Calculated properties

LAK gives SnCu$_{2}$Te$_{3}$ [#44] a DOS near E$_{F}$ (about ±0.2 eV) of 0.069 states/eV per atom.
mBEEF gives Co$_{3}$Ge [#221] a magnetic moment per atom of 1.18 μ_B/atom.
MACE-MPA-0 (machine-learned potential) gives In$_{2}$CuAsSe$_{2}$ [#119] (+3% isotropic strain within the (001) plane) a softest optical mode frequency at q = 0 (negative if unstable) of 49.72 cm^-1.
r2SCAN predicts that antiperovskite InLa$_{3}$O has a lattice parameter along the a axis of 5.085 Å, a density ρ of 6.913 g cm⁻³ and a mean nearest-neighbour distance of 2.753 Å. Measurements on InLa3O (Pm-3m) find a = 5.19 Å (powder).
PET-OMat-S (machine-learned potential) predicts that perovskite InBiO$_{3}$ [#33] (+0.5% isotropic strain within the (010) plane) has a softest optical mode frequency at q = 0 (negative if unstable) of 60.65 cm^-1.
r2SCAN gives Cu$_{3}$InY$_{2}$O$_{6}$ [#12] (P = 4 GPa) a static dielectric constant of 9.6.
HSE06 gives AgCuBeGeSe$_{4}$ [#82] a computed smallest direct gap of 0.807 eV.
r2SCAN+D3(BJ)-ATM gives CdZnH$_{2}$O$_{2}$F$_{2}$ [#6] an atomic volume of 10.1 Å³/atom.
HLE17 predicts that AlInO$_{3}$ [#160] has a computed band-gap energy of 3.03 eV.
HSE06 predicts that fluorite-type SrCl2 [Fm-3m] (-1.2% biaxial strain in the (111) plane) has a computed smallest direct gap of 6.815 eV. Experimentally, unstrained SrCl2 (Fm-3m) has a band gap of 7.5 eV (Cl K and L2).
PBEsol gives CsSrCO3F [P-6m2] (+1.5% biaxial strain in the (11-20) plane, other dimensions held) an energy relative to the unstrained structure of 2.568 meV per atom and an average in-plane stress (σ$_{xx}$ + σ$_{yy}$)/2 (tensile > 0) of 1.524 GPa.
r2SCAN+SOC predicts that Sn$_{8}$PtHg$_{3}$ [#221] (lattice fixed to that of Zn$_{3}$PtSn$_{8}$) (remark: doubtful) has a DOS near E$_{F}$ (about ±0.4 eV) of 0.465 states/eV per atom.
HSE06 predicts that Ba$_{2}$AsTaO$_{6}$ [#225] has a computed band-gap energy of 3.32 eV.
rev-vdW-DF2 predicts that Au$_{2}$K$_{6}$IBr$_{3}$ [#5] has a computed band-gap energy of 3.29 eV.
PBEsol predicts that Ga$_{2}$InN$_{3}$ [#44] (P = 7.5 GPa) has a computed band-gap energy of 0.86 eV.
PBEsol predicts that AuTa [#221] ((1,1) superlattice) has a DOS near E$_{F}$ (about ±0.4 eV) of 1.185 states/eV per atom, a direction-averaged ω$_{p}$ of 3.855 eV and an orientationally averaged ρλ figure of merit of 10.38 10⁻¹⁶ Ω m².
r2SCAN predicts that Ta2WMo [F-43m] has an elastic stiffness c44 of 58.20 GPa, a VRH Poisson's ratio of 0.369, a v$_{L}$ (polycrystal) of 4.652 km s⁻¹, a S-wave velocity of the polycrystalline material of 2.117 km s⁻¹ and a Debye temperature from elastic wave velocities of 277.6 K.
PBEsol gives Ga$_{4}$In$_{2}$Sb$_{5}$P [#8] an atomic volume of 28.8 Å³/atom.
DD-RSH-CAM gives Y6WO12 [R-3] (-2.4% uniaxial strain along [0001]) a computed smallest direct gap of 6.038 eV.
LDA gives Cs2Ba2AsSb [P4mm] a computed band-gap energy of 0.92 eV.
PBEsol gives Cs2KZrOH5 [I4mm] (-0.5% uniaxial strain along [100]) (remark: without LO-TO splitting) a highest optical phonon frequency at Γ of 1448 cm^-1.
PBEsol gives RuCaN [#131] an atomic volume of 15.4 Å³/atom.
PBEsol predicts that Ga$_{2}$CuAgO$_{4}$ [#187] (P = 1.5 GPa) has an atomic volume of 11.3 Å³/atom.
PBEsol predicts that InZnSc$_{2}$ [#225] (lattice fixed to that of Sc$_{2}$ZnAl) has a DOS near E$_{F}$ (about ±0.2 eV) of 0.778 states/eV per atom, a mean magnitude of the group velocity on the Fermi surface of 2.543 10⁵ m/s, a direction-averaged ω$_{p}$ of 2.950 eV and an orientationally averaged ρλ figure of merit of 17.41 10⁻¹⁶ Ω m².
LDA predicts that Heusler SnCo$_{2}$Mn ([110]–[001] shear strain: +3.38%) has a magnetic moment per atom of 1.25 μ_B/atom. As measured, unstrained SnCo2Mn (Fm-3m) has a saturation moment per atom of 1.258 μB (5 K, SQUID magnetometry).
r2SCAN+SOC gives Mo$_{2}$HfSi$_{2}$C$_{5}$ [#156] an atomic volume of 12.3 Å³/atom.
MS2 gives K2SiCl6 [Fm-3m] a computed band-gap energy of 3.72 eV.
LDA predicts that In$_{4}$NAs$_{3}$ [#38] (lattice fixed to that of In$_{4}$NP$_{3}$) has a DOS near E$_{F}$ (about ±0.2 eV) of 0.153 states/eV per atom.
LDA predicts that CaAs$_{2}$ [#12] has a DOS near E$_{F}$ (about ±0.2 eV) of 0.280 states/eV per atom.
PBEsol gives VGe$_{2}$ [#180] (lattice fixed to that of TiGe$_{2}$) (remark: doubtful) a magnetic moment per atom of 0.04 μ_B/atom.
BEEF-vdW gives InSiTe$_{2}$S [#5] a heat of formation of -0.34 eV/atom.
rMS-RPBEl gives delafossite AgInO2 [R-3m] (+2.4% uniaxial strain along [1-100]) an energy relative to the unstrained structure of 2.897 meV per atom and a tension-positive uniaxial stress of 2.786 GPa.